Simulation summary

Within DFT (PBE), Bi substituting for As in tetragonal Mn2As [P4/nmm] (1 in 8) is found to have a substitutional energy of 2.14 eV.
Within MACE-MPA-0 (machine-learned potential), the neutral point defect N_{i} in Sc3InGaN5 [Cm, #8] (30-atom supercell, referenced to the pure elements) is found to have an E_f of 2.32 eV.
BiSbSeTe2 [C2/m, #12] was studied in r2SCAN+D3(BJ), where its volume equals 31.9 Å³/atom.
A sheet of 3R-MoSSe [R3m, #160] (1 ML) was studied in r2SCAN+rVV10 (remark: doubtful), where its ionization energy equals 6.21 eV.
Within DFT (PBEsol), the (100) surface of RbHg2 [Imma] (8.0 Å film) is found to have a γ_surf of 0.26 J/m².
SnGe7SSe5Te2 [Pm, #6] was studied in rev-vdW-DF2, where its volume equals 24.8 Å³/atom.
A (10-10)-oriented surface of epsilon-TaN [P-62m, #189] (16.5 Å thick layer) was studied in DFT (PBEsol), where its density of electronic states g(E) within roughly 0.2 eV on either side of the Fermi level equals 0.245 states/eV per atom.
Experimentally, bulk MgSiP2 (chalcopyrite, I-42d) has a band gap of 2.03 eV. Within hybrid DFT (HSE06), the (010) surface of MgSiP2 [Pna21] (4.0 Å film) is found to have a theoretical E_g of 2.39 eV.
Within DFT (PBE), the (110) surface of RbKBrI [P4/mmm] (7.1 Å film) is found to have a mean nearest-neighbor separation of 3.482 angstrom, a vertical distance between the film's topmost and bottommost nuclei of 3.791 angstrom and a shortest interatomic distance of 3.418 angstrom.
Within DFT (LDA), AlInGa2S6 [R3] is found to have a longitudinal sound velocity v_l (polycrystalline) of 5.881 km/s, an aggregate shear-wave velocity V_S of 2.899 km/s and a Θ_D (elastic) of 367.6 K.
Within PBE+D3, Ga3AlS6 [Cm, #8] (remark: doubtful: it includes the strain energy of another functional's geometry) is found to have a formation energy from the elements of -0.84 eV per atom.
Within PET-OMAD-S (machine-learned potential), a neutral H interstitial in Hf2Au [I4/mmm] (under -0.75% of biaxial strain in the (001) plane, 27-atom cell, Hf-rich) is found to have an E_f of -0.58 eV.
Within DFT (PBEsol), the neutral point defect V_{Ge} (site 6 of 6) in Ge3Si [P3m1, #156] (supercell of 32 atoms) is found to have a mean outward NN displacement Δr around the defect of -0.622 angstrom and a displacement d_max of the most displaced host atom of 2.149 angstrom.
Within DFT (PBEsol), the point defect Cu_{Cd} in Mg3CdS4 [R3m, #160] (-1.5% biaxial strain in the (111) plane, 1/4 doping) is found to have an a of 7.929 angstrom, a cell length c of 9.883 angstrom, an average distance from the impurity site to the 4 nearest atoms of 2.298 angstrom and a ΔV_atom/V_atom of -1.070 %.
When bulk Ni3Sn (P63/mmc) is measured, the band gap is 0 eV (a metal, no gap). A (100)-oriented surface of Ni3Sn [Pmmn, #59] (4.3 Å thick layer) was studied in DFT (r2SCAN), where its theoretical E_g equals 0.00 eV.
Within MEAM (force field), FeCoNi [C2/m] is found to have a volume of 11.3 Å³/atom.
Within DFT (LDA), Ba4HfSnPb2O12 [I4/mmm, #139] (remark: doubtful: it includes the strain energy of another functional's geometry) is found to have a formation energy from the elements of -2.58 eV per atom.
A sheet of In2SeS [Pm, #6] (1 ML) was studied in PBE+D3, where its E_vac − E_CBM equals 4.52 eV.
When bulk InAs (sphalerite, F-43m) is measured, the band gap is 0.36 eV (at Γ). Within DFT (PBE), the (110) surface of zinc-blende InAs [F-43m] (4.3 Å film) is found to have a theoretical E_g of 1.59 eV.
TaNbN2 [Pmm2, #25] was studied in DFT (LDA), where its theoretical E_g equals 0.00 eV.
Within EAM (force field), CoAg2Cu [C2/m, #12] is found to have a compression modulus of 136 GPa.
The neutral point defect V_{Ge} (site 3 of 3) in Ge3C [P-6m2, #187] (supercell of 32 atoms) was studied in DFT (PBE), where its density of electronic states g(E) within roughly 0.4 eV on either side of the Fermi level equals 0.231 states/eV per atom.
A neutral La interstitial in NaLaNi4Si2 [P-6m2] (32-atom cell, from the pure elements) was studied in MACE-MPA-0 (machine-learned potential), where its E_f equals -2.23 eV.
Within PBE+D3(BJ), a (100)-oriented surface of BaCdSbF [P4/nmm, #129] (4.6 Å thick layer) is found to have an E_vac − E_CBM of 2.99 eV.